Within DFT (r2SCAN), NiPd3Cu4 (space group Im-3m, No. 229) is found to have an average volume per atom of 13 Å³ per atom.

Within DFT-PBEsol, Pb2ReO5 (space group C2/m) is found to have an average volume per atom of 16 Å³ per atom.

Rb2Li3GaO4 (space group Ibam, No. 72) was studied in DFT (r2SCAN), where its average volume per atom equals 14 Å³ per atom.

Within DFT (r2SCAN), Na2VO2 (space group P-3m1, No. 164) is found to have an average volume per atom of 14 Å³ per atom.

LiGdO2 (space group Pnma) was studied in DFT (r2SCAN), where its average volume per atom equals 13 Å³ per atom.

Within r2SCAN+rVV10, ordered Ba0.5Sr0.5PSe3 (space group P21, No. 4) is found to have an average volume per atom of 28 Å³ per atom.

SrBiO3 (space group P21/c) was studied in DFT-PBE, where its average volume per atom equals 16 Å³ per atom. Measurements on it find a volume of 15.38 Å³/atom (diffraction).

Li2Cu2HfS4 (space group I-42m, No. 121) was studied in DFT-PBE, where its average volume per atom equals 21 Å³ per atom.

La2MoH6 (space group Fm-3m) was studied in r2SCANh, where its average volume per atom equals 12 Å³ per atom.

Within hybrid DFT (HSE06), Cs2BeO2 (space group P21/c, No. 14) is found to have an average volume per atom of 23 Å³ per atom.

Within DFT-PBE, CsInSe2 (space group C2/c, No. 15) is found to have an average volume per atom of 41 Å³ per atom.

Within DFT (r2SCAN), Sm3Hg5 (space group Cmcm, No. 63) is found to have an average volume per atom of 26 Å³ per atom.

antiperovskite manganese nickel nitride was studied in DFT (r2SCAN), where its average volume per atom equals 12 Å³ per atom. When it is measured, the volume is 11.74 Å³/atom (diffraction).

PO2 (space group R3, No. 146) was studied in r2SCAN+D4, where its average volume per atom equals 14 Å³ per atom.

TiGeBr6 (space group P31m, No. 157) was studied in HSE06+D3, where its average volume per atom equals 31 Å³ per atom.

CdHfBr6 (space group R3, No. 146) was studied in HSE06+D3, where its average volume per atom equals 30 Å³ per atom.